## B2 NiTi
PBEsol results
volume: 13.1 Å³ per atom
measured: NiTi (P21/m): volume 13.70 Å³/atom (diffraction)